First-principles data

compound; symmetry; case; theory; result; experiment
Ta4Co7Ag; C2/m; -; revPBE; DOS within ~0.4 eV of EF 1.447 states/eV per atom; -
Mn2O3; Cmcm; -; PW91; "DOS within ~0.4 eV of EF 0.595 states/eV per atom; spin polarisation near the Fermi level 0.83 %; maximum atom-resolved spin moment 3.575 μB"; Mn2O3 (Pbca): ordered moment 3.5 μB (for Mn, 2 K, neutron powder diffraction)
Pt2Ni6GeSi7; Pm; pressurized to 5 GPa; RPBE; DOS within ~0.4 eV of EF 0.292 states/eV per atom; -
Pb5Ge2Si5; P3m1; pressurized to 8 GPa; PBEsol; DOS within ~0.4 eV of EF 0.353 states/eV per atom; -
Pt3B; Pnma; -; SCAN; DOS within ~0.4 eV of EF 0.486 states/eV per atom; -
CoNi4Si10; R-3m; -2.25% uniaxial strain along [0001], other dimensions held; r2SCAN; "DOS within ~0.4 eV of EF 0.189 states/eV per atom; energy relative to the unstrained structure 7.233 meV per atom; applied uniaxial stress (σ > 0 for tension) -8.221 GPa"; -
La4Bi3; I-43d; -; PBEsol; DOS within ~0.4 eV of EF 0.974 states/eV per atom; -
geversite (PtSb2); -; -; LDA; DOS within ~0.4 eV of EF 0.167 states/eV per atom; -
TaCrN2; P3m1; spins ferromagnetic; SCAN; "DOS within ~0.4 eV of EF 0.416 states/eV per atom; spin polarisation near the Fermi level 4.37 %; maximum atom-resolved spin moment 1.873 μB"; -
CuV2S4; Fd-3m; at 1.5 GPa; vdW-DF-cx; "DOS within ~0.4 eV of EF 0.828 states/eV per atom; spin polarisation near the Fermi level 59.98 %; maximum atom-resolved spin moment 1.289 μB"; -
KLiTi4O8; F-43m; -; RPBE; DOS within ~0.4 eV of EF 0.372 states/eV per atom; -
W2TiMoSe8; Pmm2; under biaxial strain of -1% in the (010) plane; PBE; DOS within ~0.4 eV of EF 0.295 states/eV per atom; -
PtCu3Al8; C2; -; PBE; DOS within ~0.4 eV of EF 0.349 states/eV per atom; -
Ti4SSe7; P3m1; -; LDA; DOS within ~0.4 eV of EF 0.567 states/eV per atom; -
Fe12Pt3Pd; I4/mmm; -; AM05; "DOS within ~0.4 eV of EF 1.169 states/eV per atom; spin polarisation near the Fermi level -36.76 %; maximum atom-resolved spin moment 2.613 μB"; -
WMo3N4; P3m1; P3m1 order with 6% unlike pairs; r2SCAN; "DOS within ~0.4 eV of EF 0.369 states/eV per atom; configurational energy (P-6m2 ordering taken as zero) -22.82 meV per atom"; -
Ta2Cr3NbC6; Pmmm; uniaxial [010] strain of +1.5%; RPBE; "DOS within ~0.4 eV of EF 0.508 states/eV per atom; spin polarisation near the Fermi level 37.99 %; maximum atom-resolved spin moment 2.077 μB"; -
Ta2HfN3; P-6m2; in the unit cell of Ta2NbN3; PBE; DOS within ~0.4 eV of EF 0.328 states/eV per atom; -
InBi; P4/nmm; -; r2SCAN+rVV10; DOS within ~0.4 eV of EF 0.255 states/eV per atom; -
klockmannite CuSe; P6_3/mmc; under biaxial strain of +2% in the (0001) plane; PBE+D4; DOS within ~0.4 eV of EF 0.381 states/eV per atom; -
FeCoSi4; R-3m; -; WC; DOS within ~0.4 eV of EF 0.573 states/eV per atom; -
CdMnO2; Pmmm; -; PBEsol; "DOS within ~0.4 eV of EF 0.065 states/eV per atom; maximum atom-resolved spin moment 4.391 μB"; -
CoNi3W8; Pm-3m; -; PBE; "DOS within ~0.4 eV of EF 1.183 states/eV per atom; spin polarisation near the Fermi level -11.50 %; maximum atom-resolved spin moment 1.089 μB"; -
YFe3; R-3m; (0001) in-plane biaxial strain of +2%, no out-of-plane cell relaxation; PBEsol; "DOS within ~0.4 eV of EF 1.038 states/eV per atom; spin polarisation near the Fermi level -12.07 %; maximum atom-resolved spin moment 2.054 μB; energy relative to the unstrained structure 9.739 meV per atom; direction-averaged in-plane stress σip (positive for tension) 5.074 GPa"; unstrained YFe3 (R-3m): ordered moment 1.77 μB (polycrystal, for Fe, 2 K, mean over Fe sites)